Simulation summary

compound; space group; system; functional; remark; result; experiment
OsPPd; No. 216; -; r²SCAN; -; "mean density of states in a window of roughly ±0.2 eV centred on EF 0.356 states/eV per atom; average vF 8.504 10⁵ m/s"; -
InSSeZr; No. 160; -; r²SCAN; -; volume per atom 25 Å3/atom; -
ScNbO4 (scandium niobate); No. 216; -; PBEsol; -; "lowest optical phonon frequency at Γ (imaginary shown as negative) 47.80 1/cm; average high-frequency dielectric constant 2.558; isotropically averaged refractive index n(λ → ∞) 1.599; optical anisotropy Δn (ne − no) 0.000"; -
Pb2O3 (lead sesquioxide); No. 14; -; PBEsol; -; volume per atom 15 Å3/atom; volume = 15.28 Å³/atom (diffraction)
AuC2N3; No. 63; -; rev-vdW-DF2; without LO-TO splitting; highest optical phonon frequency at Γ 2403 1/cm; -
2H-silicon carbide; -; +1.2% shear deformation between [11-20] and [1-100]; PET-OMAD-S (machine-learned potential); -; lowest optical phonon frequency at Γ (imaginary shown as negative) 257.2 1/cm; -
HfPtSe2Te2; No. 8; -; rVV10; -; volume per atom 27 Å3/atom; -
orthorhombic Sb2Se3; Pnma; -2% biaxial strain in the (100) plane; r2SCAN+D3(BJ); without LO-TO splitting; highest optical phonon frequency at Γ 232 1/cm; unstrained Sb2Se3 (orthorhombic Pbnm, Pnma): highest zone-centre phonon = 213.3 cm⁻¹ (single crystal, Raman spectroscopy)
Ge2MoRu3; No. 123; -; PBEsol; -; calculated bandgap 0.0 eV; -
BiMgO3; No. 146; -; r²SCAN; -; volume per atom 13 Å3/atom; -
Ba4Se3Te; Pmmm; -; r²SCAN; without LO-TO splitting; highest optical phonon frequency at Γ 134 1/cm; -
ScTe (scandium monotelluride); No. 194; biaxial ε∥ = +0.8%, (0001) plane; r2SCAN+SOC; -; volume per atom 26 Å3/atom; unstrained ScTe (P63/mmc): volume = 24.71 Å³/atom (293 K, diffraction)